hexagonal MoSSe (space group P-6m2, hexagonal) | HSEsol | calculated largest energy gap near the Fermi level 1.018 eV | calculated highest occupied to lowest unoccupied eigenvalue gap 1.018 eV [expt.: MoSSe (P3m1): optical gap 1.68 eV (film, 1 layer, photoluminescence)]